Crystal	Symmetry	System	Method	Calculated widest gap near the Fermi level [eV]	Calculated gap between filled and empty levels [eV]	experiment
hexagonal ordered W0.5Mo0.5Se2	P-6m2	neutral selenium antisite on the molybdenum site, supercell of 24 atoms	HSE03	0.336	0.000	W0.5Mo0.5Se2 (monolayer, P63/mmc): optical gap 1.63 eV (monolayer, 12 K, photoluminescence)